{"compound": "Sc6As5Te", "space_group": "#12", "method": "DFT (r2SCAN)", "shear elastic modulus [GPa]": 60, "Young's modulus of elasticity [GPa]": 146}
{"compound": "CaRu2IrB2", "space_group": "Cmmm", "method": "DFT (r2SCAN)", "shear elastic modulus [GPa]": 115, "Young's modulus of elasticity [GPa]": 295}
{"compound": "CoH", "space_group": "Fm-3m", "method": "DFT (r2SCAN)", "shear elastic modulus [GPa]": 89, "Young's modulus of elasticity [GPa]": 226}
{"compound": "La2Rh3Bi2", "space_group": "#199", "method": "r²SCAN+rVV10", "shear elastic modulus [GPa]": 29, "Young's modulus of elasticity [GPa]": 77}
{"compound": "Bi2S3", "space_group": "#14", "method": "r²SCAN+rVV10", "shear elastic modulus [GPa]": 14, "Young's modulus of elasticity [GPa]": 35, "measured": "Bi2S3 (Pnma): Young's modulus = 41.5 GPa"}
{"compound": "CsHgScTe3", "space_group": "#63", "method": "r²SCAN+rVV10", "shear elastic modulus [GPa]": 16, "Young's modulus of elasticity [GPa]": 39}
{"compound": "Au2SbS2", "space_group": "#12", "method": "DFT (r2SCAN)", "shear elastic modulus [GPa]": 7, "Young's modulus of elasticity [GPa]": 19}
{"compound": "Ba3Sc2O6", "space_group": "I4/mmm", "method": "DFT (r2SCAN)", "shear elastic modulus [GPa]": 49, "Young's modulus of elasticity [GPa]": 126}
{"compound": "Y2CdGe2", "space_group": "#127", "method": "DFT (r2SCAN)", "shear elastic modulus [GPa]": 53, "Young's modulus of elasticity [GPa]": 130}
{"compound": "Cu2Ge3O8", "space_group": "C2/m", "method": "r²SCAN+U", "shear elastic modulus [GPa]": 79, "Young's modulus of elasticity [GPa]": 205}
{"compound": "TiPd5Si", "space_group": "#123", "method": "DFT (r2SCAN)", "shear elastic modulus [GPa]": 77, "Young's modulus of elasticity [GPa]": 203}
{"compound": "LiBa2Ag3Bi4", "space_group": "#115", "method": "DFT (r2SCAN)", "shear elastic modulus [GPa]": 19, "Young's modulus of elasticity [GPa]": 50}